Computed values

ordered CdSe0.75S0.25 in P-43m | DFT (r2SCAN) | V/N: 28.1 Å³/atom
ordered Zn0.75Cd0.25O in P-43m | hybrid DFT (HSE06) | calculated E_g: 1.84 eV [lab value: Zn0.75Cd0.25O (alloy, P63mc): band gap 2.46 eV (film, near-band-edge luminescence)]
HfZrGe2O8 in I-4m2, neutral Ge vacancy (V_Ge) (site 2 of 2), periodic cell with 36 atoms | DFT (PBEsol) | avg. 1NN radial relaxation around the defect (+ outward, − inward): 0.060 Å | largest displacement magnitude among host-lattice atoms: 0.122 Å
TaAsP in C2/m, (010) slab, film thickness 8.3 Å | DFT (r2SCAN) | ⟨d_NN⟩: 2.441 Å | separation of the film's two opposite outermost atomic planes: 6.878 Å | closest atom–atom distance: 2.194 Å